First-principles data

r²SCAN gives VSe in P63/mmc (-1.2% biaxial strain in the (10-10) plane) (remark: not the ground state; doubtful) an elastic strain energy of 2.560 meV/atom.
SCAN+rVV10 gives SmB5C in P4mm (biaxially strained by +0.5% in the (001) plane) a DOS within ~0.2 eV of E_F of 0.598 states/eV per atom, a spin polarization ratio near the Fermi energy of 80.83 %, a highest spin moment of any atom of 5.506 μ_B, an elastic strain energy of 0.647 meV/atom and a mean in-plane normal stress in the tension-positive convention of 2.494 GPa.
HSE06 predicts that dimagnesium silicate in P-3m1 (biaxially strained by -0.8% in the (0001) plane) has a cell volume per atom of 10.3 Å^3/atom. When unstrained Mg2SiO4 (Pnma) is measured, the volume is 10.36 Å³/atom (295 K, diffraction).
r²SCAN predicts that FeV3 in Pm-3n has an a-axis lattice constant of 4.615 Å, a mass density of 7.051 g/cc and a mean nearest-neighbor separation of 2.376 Å.
HSE06 gives CaLiBN2 in I-4m2 a ΔE_f of -1.00 eV atom⁻¹.
MS-PBEl predicts that AlNi4Sc2Si3 in P-4m2 (+3.38% shear deformation between [110] and [001]) has a DOS within ~0.2 eV of E_F of 0.552 states/eV per atom.
HSE03 predicts that Pd3Mn7 in C2/m has a DOS within ~0.2 eV of E_F of 0.417 states/eV per atom, a spin polarization ratio near the Fermi energy of -45.72 % and a highest spin moment of any atom of 4.083 μ_B.
DD-RSH-CAM predicts that Zr3HfO8 in I-42m (biaxially strained by +0.75% in the (100) plane) has a calculated E_g^dir of 6.805 eV and a median photon energy of the optical transitions of 11.00 eV.